{"formula": "Ta4GeC3", "sg": "P-43m, no. 215", "xc": "DFT-LDA", "volume [Å³/atom]": 15.6}
{"formula": "Sn5Si3", "sg": "P3m1", "xc": "DFT (PBEsol)", "density of states within about 0.2 eV of the Fermi level [states/eV per atom]": 0.158}
{"formula": "GaAlN2", "sg": "P4/mmm", "case": "-0.8% biaxial strain in the (001) plane", "xc": "SCAN", "energy relative to the unstrained cell [meV/atom]": 1.586, "mean in-plane stress, positive in tension [GPa]": -4.095}
{"formula": "WC-type molybdenum mononitride", "case": "ε_biax = +3% in the (0001) plane", "xc": "r2SCAN meta-GGA", "density of states within about 0.2 eV of the Fermi level [states/eV per atom]": 0.551, "mean Fermi velocity [10⁵ m/s]": 6.092}
{"formula": "ordered Sn0.25Ge0.25Si0.5O2", "sg": "Immm, no. 71", "xc": "rigid-ion Morse (force field)", "lowest optical phonon at the zone centre (negative if imaginary) [cm⁻¹]": -121.0}
{"formula": "NiW2", "sg": "Fm-3m, no. 225", "xc": "PBE+SOC", "density of states within about 0.2 eV of the Fermi level [states/eV per atom]": 1.201}
{"formula": "ordered AlP0.5As0.5", "sg": "P3m1, no. 156", "xc": "GFN1-xTB (tight binding)", "volume [Å³/atom]": 21.4}
{"formula": "PdPbBi", "sg": "I4mm", "case": "+1.5% biaxial strain in the (001) plane", "xc": "r2SCAN meta-GGA", "remark": "doubtful: it includes the strain energy of another functional's geometry", "energy relative to the unstrained cell [meV/atom]": 0.651}
{"formula": "PtNiGeSi", "sg": "P2_1, no. 4", "xc": "DFT-LDA", "volume [Å³/atom]": 13.6}
{"formula": "LuTaO4", "sg": "P-4m2", "xc": "DFT (PBE)", "density [g/cm³]": 10.30, "lattice constant a [Å]": 3.564, "lattice constant c [Å]": 5.327, "experimental value": "LuTaO4 (phase not stated): density 9.75 g/cm³"}
{"formula": "SrZrN2", "sg": "R-3m, no. 166", "xc": "DFT (PBE)", "remark": "without LO-TO splitting", "highest zone-center phonon [cm-1]": 573}
{"formula": "TaWSe4", "sg": "P-6m2, no. 187", "case": "ε_biax = +1.5% in the (0001) plane", "xc": "DFT (PBE)", "density of states within about 0.2 eV of the Fermi level [states/eV per atom]": 0.432}
{"formula": "Fe4Ni", "sg": "Fmmm", "case": "-1% biaxial strain in the (001) plane", "xc": "PET-OMat-S (machine-learned potential)", "volume [Å³/atom]": 11.3}
{"formula": "YNi4Al", "sg": "P-6m2", "case": "-1% biaxial strain in the (10-10) plane", "xc": "DFT (PBE)", "calculated band gap [eV]": 0.00}
{"formula": "SiGe", "sg": "Imm2", "xc": "DFT (PBE)", "remark": "without LO-TO splitting", "highest zone-center phonon [cm-1]": 466, "experimental value": "Si0.5Ge0.5 (diamond-type random alloy, Fd-3m): highest zone-centre phonon 490 cm⁻¹ (film, 300 K, Raman scattering)"}
{"formula": "trigonal tellurium", "case": "+2% equibiaxial strain in (0001), other strain components zero", "xc": "DFT (PBE)", "energy relative to the unstrained cell [meV/atom]": 2.574, "mean in-plane stress, positive in tension [GPa]": 0.573}